DFT results

HfO4Si [F-43m, cubic], ε_biax = -1.5% in the (001) plane by HSE06@PBE -> calculated smallest direct gap 6.355 eV
ordered Hf0.5Zr0.5O2 [Pmmn, orthorhombic], at 3 gigapascals by PBE -> calculated band gap 4.16 eV
GeNiPt3Si3 [Pm, monoclinic], uniaxially strained by +2% along [100], zero transverse strain by MACE-MPA-0 (machine-learned potential) -> energy relative to the unstrained cell 4.445 meV/atom, uniaxial stress, positive in tension 4.622 GPa
Sb2Zn3 [Pn-3m, cubic] by PBE -> volume 26.2 Å³ per atom
B5GaN6 [P-62m, hexagonal], ε_biax = -0.8% in the (11-20) plane by GFN1-xTB (tight binding) (remark: doubtful: it relaxed to a cell whose proportions differ from the given one's by over 8%) -> hole mass (harmonic mean over directions) 1.254 m_e, energy relative to the unstrained cell 1.170 meV/atom, mean in-plane stress, positive in tension -2.235 GPa
Co3Rh3TiW [P-4m2, tetragonal] by PBE -> formation energy -0.33 eV per atom
Ga2AlP3 [Cm] by PBEsol -> lattice constant a 16.79 Å, lattice constant b 3.855 Å, lattice constant c 7.708 Å, density 3.548 g/cm³, mean distance to the nearest neighbour 2.358 Å, β of the conventional cell 103.3 °
AgZn [Fd-3m, cubic] by r²SCAN -> volume 15.8 Å³ per atom; vs lab value: AgZn (Pm-3m): volume = 15.72 Å³/atom (diffraction)
ordered Hf1.5Zr0.5CN [I4/mmm, tetragonal], ε_biax = -1.5% in the (001) plane by r²SCAN -> density of states within about 0.2 eV of the Fermi level 0.206 states/eV per atom, energy relative to the unstrained cell 11.68 meV/atom, mean in-plane stress, positive in tension -10.45 GPa
half-Heusler MnPtSb by SevenNet-l3i5 (machine-learned potential) -> bulk modulus 108 GPa
alpha-N4Si3 [P31c, trigonal] by PET-OMat-S (machine-learned potential) -> volume 10.7 Å³ per atom; vs lab value: volume = 10.49 Å³/atom (diffraction)
BaF2O2Sn [R3m, rhombohedral] by SevenNet-0 (machine-learned potential) -> volume 15.3 Å³ per atom